| compound | symmetry | case | method | remark | highest optical phonon frequency at Γ [cm⁻¹] | lab value |
|---|---|---|---|---|---|---|
| CaAu2SiTe4 | I-42m, #121 | - | PET-OMat-S (machine-learned potential) | without LO-TO splitting | 327 | - |
| RbMgH2F | P4/mmm | - | r2SCAN meta-GGA | without LO-TO splitting | 1087 | - |
| LiHg2TlTe2Se2 | C2 | - | MACE-MPA-0 (machine-learned potential) | without LO-TO splitting | 294 | - |
| Nb4B2SnTe | P-6m2, #187 | - | r2SCAN meta-GGA | without LO-TO splitting | 619 | - |
| Ti3MoIr2 | Cmmm | +1% biaxial strain in the (001) plane | r2SCAN meta-GGA | without LO-TO splitting | 292 | - |
| ZnCd4Se2Te3 | R3m, #160 | - | r2SCAN meta-GGA | without LO-TO splitting | 195 | - |
| TiRuWN3 (titanium ruthenium tungsten nitride) | P-6, #174 | - | DFT (PBEsol) | without LO-TO splitting | 686 | - |
| α-mercury sulfide | - | shear strain of +2.25% between the [0001] and [1-100] directions | HSE06+D3 | without LO-TO splitting | 360 | unstrained HgS (P3121): highest zone-centre phonon = 342 cm⁻¹ (Raman and infrared spectroscopy) |
| Cs5H3F2 | C2/m, #12 | (001) in-plane biaxial strain of +2.4% | r2SCAN meta-GGA | without LO-TO splitting | 636 | - |
| TaPd2 | Cmcm | +0.8% biaxial strain in the (001) plane | MACE-MPA-0 (machine-learned potential) | doubtful; without LO-TO splitting | 202 | - |
| vanadium disulfide | R-3m, #166 | (0001) in-plane biaxial strain of -0.8% | r2SCAN+D3(BJ) | without LO-TO splitting | 441 | unstrained VS2 (P-3m1): highest zone-centre phonon = 390 cm⁻¹ (powder, 5 K, far-infrared absorption in a CsI pellet) |
| CdHgZn2S4 | R3m | - | r2SCAN meta-GGA | without LO-TO splitting | 334 | - |
| Ag2VPO6 | C2/m | +2% biaxial strain in the (010) plane, other dimensions held | r2SCAN meta-GGA | without LO-TO splitting | 1047 | - |
| Cs3RbSe2 (cesium rubidium selenide) | P-4m2, #115 | - | DFT (PBEsol) | without LO-TO splitting | 106 | - |
| Ca4Sr2TeSe5 | C2, #5 | - | DFT (PBEsol) | without LO-TO splitting | 227 | - |
| YNiB2 (yttrium nickel boride) | Amm2, #38 | - | HSEsol | without LO-TO splitting | 1042 | - |
| TaNb2AsBi2 | Imm2, #44 | - | r2SCAN meta-GGA | without LO-TO splitting | 241 | - |
| InAl2P3 (indium aluminum phosphide) | Immm, #71 | in the GaAl2P3 lattice | HSE03 | without LO-TO splitting | 376 | - |
| Pb3Mg2S3Se2 | R-3m, #166 | (10-10) in-plane biaxial strain of +1% | DFT (PBEsol) | without LO-TO splitting | 292 | - |
| SnPt2Se6 (tin platinum selenide) | P-3m1, #164 | (0001) in-plane biaxial strain of +1.5% | r2SCAN+D3(BJ) | without LO-TO splitting | 253 | - |
| NaLiSn2F6 (sodium lithium tin fluoride) | R3, #146 | - | HSE06 hybrid DFT | without LO-TO splitting | 467 | - |
| CuGeBiTe | R3m, #160 | - | HSE06 hybrid DFT | without LO-TO splitting | 238 | - |
| ZnLuAsO | P4/nmm, #129 | - | r2SCAN meta-GGA | without LO-TO splitting | 531 | - |
| GaIn5Sb5As | P3m1, #156 | - | MACE-MPA-0 (machine-learned potential) | without LO-TO splitting | 193 | - |